Calculated properties

Formula, Space group, System, Method, Result, expt.
AgAuSe2, "P2_1/c, monoclinic", -, HSE06, magnetization M 0.00 μB/atom, -
YCo3Cu2, "P6/mmm, hexagonal", -, r²SCAN, mass density 7.72 g/cc; energy above the convex hull of competing phases 43 meV per atom; cohesive energy 4.44 eV per atom; density of states at the Fermi level 0.44 per eV per atom, -
LiBiTe2, "P3m1, trigonal", -, r²SCAN+rVV10, ΔEf -0.58 eV per atom, -
PtBS3, "R-3, rhombohedral", -, r²SCAN, ΔEf -0.44 eV per atom, -
GaO, "P6_3/mmc, hexagonal", -, HSE06, calculated min. direct gap 2.37 eV, -
Ni2B, "Fddd, orthorhombic", -, r²SCAN, V/N 8.5 Å³ per atom, Ni2B (I4/mcm): volume 8.82 Å³/atom (diffraction)
KS, "P-62m, hexagonal", -, r²SCAN, magnetization M 0.00 μB/atom, -
TlTiCl3, C2/m, -, r²SCAN+U+rVV10, magnetization M 0.00 μB/atom, -
RbHgCl3, "R-3c, rhombohedral", -, r²SCAN, V/N 37.9 Å³ per atom, -
PdPtI4, "P-1, triclinic", -, HSE06, calculated band gap Eg 1.23 eV, -
LiSiBO4, R3, -, r²SCAN, V/N 9.2 Å³ per atom, LiSiBO4 (I-4): volume 9.29 Å³/atom (diffraction)
YbMgSn, "Pnma, orthorhombic", -, r²SCAN, mass density 6.73 g/cc; energy above the convex hull of competing phases 14 meV per atom; cohesive energy 2.95 eV per atom; density of states at the Fermi level 0.62 per eV per atom, -
Mo3S2Cl6, Cm, -, PBEsol, mass density 3.84 g/cc, -
LuUF8, "P-4, tetragonal", -, HSE06, bandgap calculated with the HSE06 hybrid functional 3.31 eV, -
Ca6NiZnSn, "Immm, orthorhombic", no spin, r²SCAN, ΔEf -0.29 eV per atom, -
KVO2, I-42d, -, PBE, mass density 3.15 g/cc; cohesive energy 5.07 eV per atom; density of states at the Fermi level 0.23 per eV per atom, -
Tl2Cu2HfSe4, "C2/m, monoclinic", -, r²SCAN+rVV10, mass density 8.37 g/cc; cohesive energy 4.14 eV per atom, -
cubic Na3Sb, -, -, diffusion Monte Carlo on cohesion (with LDA's fixed nodes), cohesive energy E_coh from diffusion quantum Monte Carlo 2.03 eV per atom, -
tiemannite (HgSe), -, -, r²SCAN+rVV10, mass density 8.00 g/cc; cohesive energy 1.95 eV per atom; density of states at the Fermi level 0.007 per eV per atom, "density 8.25 g/cm³ (sphalerite), cohesive energy 1.82 eV per atom (298 K)"
Li5CuS3, "Pm, monoclinic", -, r²SCAN, magnetization M 0.00 μB/atom, -
CsP2O4N, "Cm, monoclinic", -, HSE06, calculated band gap Eg 6.79 eV, -
Cu2ZrS3, "P-3m1, trigonal", -, r²SCAN, ΔEf -0.93 eV per atom, -
Rb2NaTlW2O8, "P-3m1, trigonal", -, HSE06, ΔEf -2.03 eV per atom, -
NiReO4, C2/m, -, r²SCAN, mass density 8.31 g/cc; energy above the convex hull of competing phases -7 meV per atom; cohesive energy 5.50 eV per atom, -
Pb3Mg3(TeO6)(PO4)2, "P321, trigonal", -, DD-r²SCANH with spin-orbit coupling, calculated band gap Eg 5.75 eV, band gap 4.96 eV (trigonal)
BaCaSnS4, "I-4, tetragonal", -, PBE, ΔEf -1.34 eV per atom, -
Rb2KBiF6, "Fm-3m, cubic", -, r²SCAN, magnetization M 0.00 μB/atom, -
Heusler Co2TiSn, Fm-3m, -, r²SCAN, mass density 8.50 g/cc; energy above the convex hull of competing phases -68 meV per atom; cohesive energy 4.72 eV per atom; density of states at the Fermi level 0.21 per eV per atom, "density 8.49 g/cm³ (AlCu2Mn type, X-ray density)"
Li2MnVF6, "R3, rhombohedral", -, r²SCAN+U, ΔEf -3.02 eV per atom, -
RbMnP, P4/nmm, -, r²SCAN+rVV10, ΔEf -0.66 eV per atom, -
NiMo2O6, "P2_1/c, monoclinic", -, r²SCAN+U, V/N 10.8 Å³ per atom, -
CsV3Sn3Sb2, "P3m1, trigonal", -, r²SCAN, ΔEf -0.23 eV per atom, -